According to r2SCAN meta-GGA, beta-Ge<sub>3</sub>N<sub>4</sub> has a shear modulus of 88 GPa and a Young's modulus of 230 GPa. When Ge3N4 (Fd-3m) is measured, the shear modulus is 188 GPa (laser ultrasonics).

According to r2SCAN meta-GGA, Cu<sub>2</sub>CdSnSe<sub>3</sub>S (space group Cm) has a density of 5.50 g/cm³, an energy above competing phases of 13 meV/atom and a cohesive energy of 3.30 eV/atom.

According to r2SCAN meta-GGA, Zn2CrN3 (space group Cmc21) has a bulk modulus of 172 GPa.

According to r2SCAN+U, Li<sub>2</sub>Mn(CO<sub>3</sub>)(PO<sub>4</sub>) (space group P-1) has a theoretical band gap of 1.48 eV.

According to r2SCAN meta-GGA, the (111) surface of Zr2Ir (space group I4/mcm) has a work function of 3.84 eV.

At the derived from r2SCAN and from the RPA on formation and cohesion (on r2SCAN's orbitals) level, Mg8Pd (space group I4/mmm) shows a disagreement between the RPA's formation energy and the functional's of 0.015 eV per atom.

According to r2SCAN meta-GGA, Mo<sub>2</sub>MnB<sub>2</sub>(221) (space group P4/mbm) has a surface energy of 3.27 J/m2.

At the r2SCAN meta-GGA level, 3C-Ag shows a volume of 17.3 Å³/atom. As measured, it has a volume of 16.87 Å³/atom (diffraction).

At the r2SCAN meta-GGA level, BaHBr (space group P4/nmm) shows a volume of 25.5 Å³/atom. In the lab, it shows a volume of 25.30 Å³/atom (diffraction).

According to r2SCAN meta-GGA, ZrTi<sub>2</sub>Ni(011) (space group Cmcm) (without spin polarization) has a work function of 3.90 eV.

At the HSE06 hybrid DFT level, B<sub>10</sub>F<sub>12</sub> (space group I4<sub>1</sub>/a) shows a theoretical band gap of 4.50 eV.

At the r2SCAN meta-GGA level, ZrRh<sub>3</sub>Ge<sub>2</sub> (space group P6<sub>3</sub>/mmc) shows a shear modulus of 76 GPa and a Young's modulus of 203 GPa.